## rubidium iron tetrafluoride (RbFeF<sub>4</sub>) (No. 123)
r2SCAN linear response, mean field results
mean-field T_N from linear-response exchange constants: 538 K

## Heusler ScAu<sub>2</sub>Al
DFT-LDA results
net magnetization: 0.00 μ_B/atom

## Na<sub>2</sub>LiAlF<sub>6</sub> (No. 148)
r²SCAN results
mean atomic volume: 10.4 Å^3/atom
measured: Na2LiAlF6 (P21/c): volume 10.65 Å³/atom (diffraction)

## Cs<sub>2</sub>RbCl<sub>3</sub> (No. 65)
r2SCAN+rVV10 results
net magnetization: 0.00 μ_B/atom